First-principles data

| formula | symmetry | system | theory | remark | result | lab value |
|---|---|---|---|---|---|---|
| tetragonal Sr₂Cu₂CoO₂S₂ | I4/mmm | - | r2SCAN | doubtful: the cells may be in different spin or electronic states, so their differences needn't come from the stated change | N(E) within ~0.2 eV of E_F 0.305 states/eV per atom; electron spin polarization in an energy window around E_F -80.50 %; largest atomic spin magnetic moment 2.035 μ_B | ordered moment = 3.81 μB (for Co, powder neutron diffraction) |
| orthorhombic TaWMo₂Se₈ | Imm2 | - | r²SCAN+D3(BJ) | - | N(E) within ~0.4 eV of E_F 0.246 states/eV per atom | - |
| CaTiCl6 | R-3 | - | SCAN | - | theoretical lowest direct bandgap 2.541 eV | - |
| orthorhombic Li₅AgCu | Imm2 | - | MACE-MPA-0 (machine-learned potential) | - | modulus of rigidity (Hill average) 10.08 GPa; polycrystalline Young's modulus (Hill) 26.79 GPa; VRH Poisson's ratio 0.329; speed of sound (longitudinal, polycrystalline) 3.623 km s⁻¹; polycrystalline transverse sound velocity 1.828 km s⁻¹; Debye temperature from elastic wave velocities 241.1 K | - |
| hexagonal CePt₂Zn₃ | P6/mmm | -2% (0001) biaxial strain | PBEsol | doubtful | N(E) within ~0.2 eV of E_F 1.278 states/eV per atom; largest atomic spin magnetic moment 0.253 μ_B | - |
| tetragonal LiHg₂AlSe₄ | I4̄ | - | SevenNet-l3i5 (machine-learned potential) | - | elastic tensor component C44 17.93 GPa; VRH Poisson's ratio 0.331; speed of sound (longitudinal, polycrystalline) 3.059 km s⁻¹; polycrystalline transverse sound velocity 1.536 km s⁻¹; Debye temperature from elastic wave velocities 170.9 K | - |
| ZrTiIr6 | Fm-3m | +1.6% uniaxial strain along [001] | r2SCAN | - | N(E) within ~0.2 eV of E_F 0.699 states/eV per atom; strain energy 3.509 meV/atom; longitudinal stress in uniaxial tension (+) or compression (−) 4.731 GPa | - |
| tetragonal NbWCo₈ | P4/m | - | r2SCAN | - | magnetic moment 1.13 μB/atom | - |
| orthorhombic WTiIr₂O₈ | Cmm2 | (100) biaxial strain, ε_∥ = +1%, ε_⊥ = 0 | LDA | - | strain energy 4.449 meV/atom; average of the two in-plane principal stresses (tension taken as positive) 6.602 GPa | - |
| NiAu5 | P2/m | - | MACE-MPA-0 (machine-learned potential) | without LO-TO splitting | highest Γ-point phonon frequency 145 cm^-1 | - |
| tetragonal Ti₄Ag₃Au₅ | I4mm | I4mm ordering, 40% unlike pairs | r2SCAN | - | N(E) within ~0.4 eV of E_F 0.404 states/eV per atom; E − E(Imm2 ordering) 9.520 meV/atom | - |
| orthorhombic C₆H₁₈AlCl₃N₂ | Pnma | +2% strain along [100], no Poisson relaxation | B1WC | - | theoretical lowest direct bandgap 7.341 eV | - |
| Li4HF3 | Pm-3m | +0.75% uniaxial strain along [111] | PBEsol | - | cell volume per atom 8.1 Å^3/atom | - |
| SnTa2Te5Se | Cm | - | OFR2 | doubtful: it includes the strain energy of another functional's geometry | formation energy from the elements -0.34 eV per atom | - |
| Pt7Al | Fm-3m | +1% uniaxial strain along [111] | EAM (force field) | - | strain energy 0.927 meV/atom; longitudinal stress in uniaxial tension (+) or compression (−) 1.934 GPa | - |
| C14H10Br2 | P21/c | at 0.5 GPa | HSE06+D3 | - | distance from bromine to the furthest atom in its first coordination sphere 1.901 Å; change in cell volume -4.207 % | - |
| monoclinic Ti₂NbMoSe₈ | Cm | - | rVV10 | - | N(E) within ~0.4 eV of E_F 0.605 states/eV per atom; electron spin polarization in an energy window around E_F 9.96 %; largest atomic spin magnetic moment 0.419 μ_B | - |
| WMo6 | C2/m | +1.6% biaxial strain in the (001) plane | EAM (force field) | - | cell volume per atom 16.0 Å^3/atom | - |
| Mo5Ag3 | Cmm2 | - | PBEsol | - | formation energy from the elements 0.26 eV per atom | - |
| tetragonal Sc₂CrPd₉ | P4/mmm | - | mBEEF | - | theoretical band gap E_g 0.00 eV | - |
| gray As | R-3m | - | LDA | doubtful: the k-mesh, or the interpolation on it, may be too coarse | N(E) within ~0.2 eV of E_F 0.112 states/eV per atom | - |
| hexagonal NbS (niobium monosulfide) | P6̄m2 | - | HISS | - | theoretical band gap E_g 0.00 eV | - |
| orthorhombic Sc₂Al₃P₃S₃ | Pmm2 | - | N12-SX | - | theoretical lowest direct bandgap 2.923 eV | - |
| hexagonal Cs₃Cl₂Br | P6̄m2 | - | LDA | doubtful | direction-averaged hole mass m_h (harmonic mean) 3.909 mₑ | - |